Zr2Pt2TeS2Se5 (Pm) by r2SCAN+rVV10 => DOS near EF (about ±0.4 eV) 0.125 states/eV per atom, E_mix (ref. Zr2Pt2S3Se5 and Zr2Pt2Te3Se5, both Pm) 71.44 meV atom⁻¹
Ir3Ca5O12 (P-62m, hexagonal), Se_O (4-fold site), 1 in every 24 substituted by rev-vdW-DF2 (remark: doubtful: it includes the strain energy of another functional's geometry) => substitutional energy 3.0 eV
CuPd3Pt2(110) surface (P4/mmm, tetragonal), 7.8 Å thick by r2SCAN+SOC => E_vac − EF 5.2 eV
Na3Cs5Te8 (Cm, monoclinic) by DFT-r2SCAN (remark: doubtful: it includes the strain energy of another functional's geometry) => formation energy from the elements -0.9 eV/atom
IrRb4O4(100) surface (I4/m, tetragonal), 4.1 Å thick by DFT-HSE06 (remark: not the ground state) => largest on-site spin moment 1.402 μB
SnS2 (I41/amd, tetragonal) by vdW-DF3-opt1 => calculated largest gap near EF 0.909 eV, calculated electronic gap between occupied and empty levels 0.909 eV [experimental value: SnS2 (P-3m1): optical gap 2.29 eV (300 K, piezoreflectance)]
Sb4Se3Te3 (Cm), sheet, 1 layer by r2SCAN+D3(BJ) => average nearest-neighbour interatomic distance 2.905 Å, geometric thickness (center to center of the outermost atoms) 7.149 Å, a-axis lattice constant 4.140 Å, length of lattice vector b 7.169 Å
SrCaAuZn (Amm2), (010) surface, 8.6 Å film by PBEsol+D3 => E_vac − EF 3.0 eV